1. Ru6Ge2Si (space group P-6, No. 174), on the lattice of Pd6Ge2Si: DFT (LDA) computed energy gap 0.00 eV
2. rock salt InAs (space group Fm-3m, No. 225), +2% biaxial strain in the (001) plane: DFT-HSE06 computed energy gap 0.00 eV [experimental value: InAs (F-43m): band gap = 0.42 eV (at 2 K, by photoluminescence, on a single crystal)]
3. PtCo3Al4 (space group P4/mmm): DFT-HSE06 computed energy gap 0.00 eV
4. FrKBr2 (space group R-3m, No. 166): r2SCAN+rVV10 computed energy gap 4.50 eV
5. VTiCN (space group R3m), at 2.5 GPa: DFT-HSE06 computed energy gap 0.00 eV
6. BiS2 (space group C2/c, No. 15): SCAN0 computed energy gap 1.78 eV [experimental value: BiS2 (monoclinic high-pressure phase, C2/m): band gap = 1.1 eV (powder, UV-Vis-NIR spectroscopy)]
7. ordered HgS0.25Se0.75 (space group Cm, No. 8): r2SCAN+rVV10 computed energy gap 0.00 eV
8. Pb2SnS3 (space group Immm, No. 71), +0.5% biaxial strain in the (010) plane: HSE12s computed energy gap 0.30 eV
9. Ca2CdSe2F2 (space group P-4m2, No. 115): DD-r2SCANH computed energy gap 3.78 eV
10. In3NSb2 (space group P3m1, No. 156): rVV10 computed energy gap 0.00 eV
11. Zr6RuAlC4 (space group P-6m2, No. 187): DFT-HSE06 computed energy gap 0.00 eV
12. Mg2Zn4S2TeSe3 (space group C2, No. 5): HISS computed energy gap 2.95 eV
13. scheelite-type BaWO4 (space group I41/a), at 6 GPa: optB88-vdW computed energy gap 4.73 eV
14. Sc2Co3Pt (space group R-3m): PBEsol+DMFT computed energy gap 0.00 eV
15. NbWTiC3 (space group P3m1, No. 156): DFT-HSE06 computed energy gap 0.00 eV
16. LuN (space group F-43m, No. 216): r2SCANh computed energy gap 3.23 eV [experimental value: LuN (rock-salt, Fm-3m): band gap = 1.6 eV]